Formula, Symmetry, Case, Functional, Result, expt.
Ni2As, Cmc21, -, r²SCAN, mean atomic volume 12.2 Å^3/atom, -
HgCd3Te4, No. 121, -, r²SCAN, mean atomic volume 35.3 Å^3/atom, -
BaTa4O6, No. 123, -, HSE, net magnetic moment μ 0.00 μB per atom, -
cubic barium zirconate, -, -, "HSE06 (on a learned potential's structures, which DFT didn't relax again where its forces were small, with any size correction from that potential's own relaxations, and in HSE06's lattice)", copper interstitial migration energy along the most favorable pathway (HSE06) 1.329 eV, -
InO, I4/mmm, (101) surface, r²SCAN, ionisation energy 5.28 eV, -
cadmium tin phosphide chalcopyrite, -, -, "HSE06 with spin-orbit coupling where it matters, at 300 K", "m*_DOS,h (HSE06) 0.44 mₑ", -
Ni2V2O7, P21/c, -, r²SCAN, mean atomic volume 11.2 Å^3/atom, volume 11.33 Å³/atom (diffraction)
Co (cobalt), No. 225, interstitial He, r²SCAN, volume occupied by a single inserted He atom 7.6 Å³; change in total magnetic moment of the cell on adding one He atom 0.20 Bohr magnetons, -
Fe3Al2Si3, No. 2, -, r2SCANh, calculated band gap 0.97 eV, "band gap 0.18 eV (polycrystal, Arrhenius plot of resistivity)"
AgGaGeSe4, No. 82, neutral vacant Ga site, r2SCAN+rVV10, vacancy-induced change in total magnetic moment 1 Bohr magnetons, -
DyNiZn, No. 189, -, r²SCAN, modulus of rigidity 34 GPa; E-modulus 91 GPa, -
ZrVN, P4/nmm, "(001) surface, slab: large", "BEEF-vdW, on RPBE's structures", energy of adsorption E_ad of oxygen at the BEEF-vdW level -0.09 eV, -
double perovskite Ba2ScNbO6, -, -, QSGW with the vertex, QP energy gap at the vertex-corrected QSGW level 5.21 eV; minimum direct band gap from QSGW with vertex corrections 5.21 eV, -
CaAc2S4, No. 122, -, r²SCAN, calculated minimum direct band gap 2.91 eV, -
SrMg11Pt(021) surface, No. 12, -, r²SCAN, surface energy 0.78 J/m^2, -
CrUSe4, No. 10, -, r2SCAN+rVV10, layer exfoliation energy 18.5 meV/Å^2, -